Simulation summary

We ran B3PW91 on cubic TiSrO3 in Pm-3m, cubic and found that its calculated width of the largest electronic gap close to EF is 3.602 eV and its calculated energy separation between the highest filled and lowest empty states is 3.602 eV. As measured, TiSrO3 (Pm-3m) has a band gap of 3.2 eV (powder, photoelectrochemical photocurrent spectrum).
When a Hg-on-Al substitution (HgAl) (site 2 of 3) in Al3In4P3As4 in Cm, monoclinic (1 in 9) is calculated with r2SCAN (remark: doubtful: the moment doesn't fit the electron count, so bands are partly filled on this k-mesh), the calculated width of the largest electronic gap close to EF is 1.050 eV and the calculated energy separation between the highest filled and lowest empty states is 0.000 eV.
We ran HSE06 on a neutral P vacancy in PNO in I212121 (48-atom cell) and found that its calculated width of the largest electronic gap close to EF is 1.947 eV, its calculated energy separation between the highest filled and lowest empty states is 1.050 eV, its cell spin magnetic moment is 1 μB and its maximum local spin moment is 0.322 μB.
We ran SCAN+rVV10 on a Sn-on-Ti substitution (SnTi) in Ruddlesden-Popper TiSr2O4 (1 in 5) and found that its calculated width of the largest electronic gap close to EF is 2.860 eV and its calculated energy separation between the highest filled and lowest empty states is 2.860 eV. Experimentally, undoped TiSr2O4 (I4/mmm) has a band gap of 3.52 eV (powder, 295 K, diffuse reflectance).
We ran r2SCAN+rVV10 on Se substituting for Ni in Ni2SiO4 in Fd-3m (1 in 8) and found that its calculated width of the largest electronic gap close to EF is 1.247 eV and its calculated energy separation between the highest filled and lowest empty states is 1.247 eV.
When F substituting for H (site 1 of 3) in FrRb4H5 in Immm (1 in 15) is calculated with DD-RSH-CAM, the calculated width of the largest electronic gap close to EF is 5.536 eV and the calculated energy separation between the highest filled and lowest empty states is 5.536 eV.
When N substituting for O in MgAc2NiO6 in Fm-3m (1 in 24) is calculated with HSE06 (remark: doubtful: the run may have ended in a false, metastable or unconverged electronic or spin state), the calculated width of the largest electronic gap close to EF is 1.175 eV and the calculated energy separation between the highest filled and lowest empty states is 0.000 eV.
When Y3InO6 (yttrium indium oxide) in R-3, rhombohedral is calculated with HSE06, the calculated width of the largest electronic gap close to EF is 5.228 eV and the calculated energy separation between the highest filled and lowest empty states is 5.228 eV. As measured, Y1.5In0.5O3 (alloy, Ia-3) has a band gap of 4.7 eV (film, UV-vis transmission).
We ran r2SCAN0 on AuSiAs in P1, triclinic and found that its calculated width of the largest electronic gap close to EF is 1.624 eV and its calculated energy separation between the highest filled and lowest empty states is 1.624 eV.
When a Cl-on-Te substitution (ClTe) (site 2 of 6) in Be3CdZn2Te6 (beryllium cadmium zinc telluride) in P3m1, trigonal (1 in 24) is calculated with HSE06 (remark: doubtful), the calculated width of the largest electronic gap close to EF is 0.918 eV, the cell spin magnetic moment is 0.500 μB and the maximum local spin moment is 0.045 μB.
We ran HSE06 on a P-on-As substitution (PAs) (next to 1 Ga and 3 In) in ordered In0.5Ga0.25Al0.25As in Pm, monoclinic (1 in 16) and found that its calculated width of the largest electronic gap close to EF is 0.950 eV and its calculated energy separation between the highest filled and lowest empty states is 0.950 eV.
When InGaZnO4 (indium gallium zinc oxide) in R3m, rhombohedral is calculated with HSE06, the calculated width of the largest electronic gap close to EF is 3.019 eV and the calculated energy separation between the highest filled and lowest empty states is 3.019 eV. Experiment gives InGaZnO4 (phase not stated) a band gap of 3.4 eV.